Formula, Space group, Case, Method, Remark, Result, lab value
ceria (CeO2), -, +1.5% biaxial strain parallel to (111), PBEsol, -, lowest optical phonon frequency at Γ (imaginary shown as negative) 263.4 1/cm; mean electronic dielectric constant ε∞ 7.848; isotropically averaged refractive index n(λ → ∞) 2.801; linear birefringence (e-ray index minus o-ray index) 0.068, "unstrained CeO2 (Fm-3m): electronic permittivity 5.31 (single crystal, transmissivity and reflectivity); unstrained CeO2 (fluorite, Fm-3m): refractive index 2.2 (infrared)"
RuCo3Si4, R3, +2% biaxial strain in the (0001) plane, PBE, -, length of lattice vector a 6.510 Å; unit-cell parameter c 7.750 Å; theoretical density 6.835 g/cm³; nearest-neighbor distance averaged over all atoms 2.325 Å; minimum first-shell coordination distance d_min of Co 2.300 Å; distance from Co to its farthest first-shell neighbor 2.839 Å, -
RuO2, P42/mnm, +2.4% biaxial strain in the (001) plane, GFN1-xTB (tight binding), -, energy relative to the unstrained structure 12.05 meV/atom; average of the two in-plane principal stresses (tension taken as positive) 5.967 GPa, -
LiBiO2, P63/mmc, -, PBE, -, formation enthalpy -1.35 eV atom⁻¹, -
HfSiO4, P2, strained +3% in shear between [001] and [010], PBEsol, doubtful, hole conductivity effective mass (directional harmonic mean) 2.304 m₀, -
B2 CoGa, -, [111] axis strained uniaxially by -0.8%, PBE, -, length of lattice vector a 2.878 Å; theoretical density 8.966 g/cm³; nearest-neighbor distance averaged over all atoms 2.475 Å; minimum first-shell coordination distance d_min of Co 2.475 Å; distance from Co to its farthest first-shell neighbor 2.498 Å; mean transverse normal strain 0.200 %, "unstrained CoGa (B2, Pm-3m): a = 2.875 Å"
hcp Y, P63/mmc, -0.75% uniaxial strain along [11-20], r²SCAN, -, mean transverse normal strain 0.191 %, -
CsBaBr3, Pnma, in the unit cell of CsSrBr3, PBE, -, computed Eg 4.78 eV, -
4H diamond (C), -, [0001] axis strained uniaxially by -0.8%, PET-OMat-S (machine-learned potential), -, "energy relative to the unstrained structure 1.428 meV/atom; σ (uniaxial, tension positive) -10.06 GPa", -
SnSi5C6, C2, pressurized to 20 GPa, r²SCAN, -, me* 0.29 m₀, -
Hf2SnGeO8, Cmmm, +0.75% biaxial strain parallel to (010), r²SCAN, -, distance from Hf to its farthest first-shell neighbor 2.085 Å, -
In2GaAlSb4, R3m, -, LDA, -, V/N 31.2 Å³/atom, -
SbI3, R-3, in the unit cell of AsI3, rev-vdW-DF2, -, hole conductivity effective mass (directional harmonic mean) 0.719 m₀, -
SrCu2N2, P2/m, +0.75% biaxial strain parallel to (010), PBEsol, -, electronic DOS in a window of about ±0.2 eV centered on the Fermi energy 0.689 states/eV per atom; energy relative to the unstrained structure 0.791 meV/atom; average of the two in-plane principal stresses (tension taken as positive) 1.407 GPa, -
CuAl, P-6m2, [0001] axis strained uniaxially by -1.5%, PBE, -, V/N 13.7 Å³/atom, unstrained CuAl (C2/m): volume 14.03 Å³/atom (diffraction)
ZrSe2, P-3m1, [1-100] axis strained uniaxially by -1%, HSE06, "doubtful: the step to a band edge, which was taken from another method's bands, may not hold here", computed Eg^dir 1.633 eV, unstrained ZrSe2 (P-3m1): smallest direct gap 1.61 eV